Computed values

We ran HSE06 hybrid DFT on Bi2Pb2Po5 (space group P-3m1, no. 164) (remark: without spin-orbit coupling) and found that its computed VBM–CBM gap is 0.38 eV.

When AgAuTe4 (P2/c) is measured, the band gap is 0 eV (metallic, no gap). We ran HSE06 hybrid DFT on sylvanite (AgAuTe4) and found that its computed VBM–CBM gap is 0.00 eV.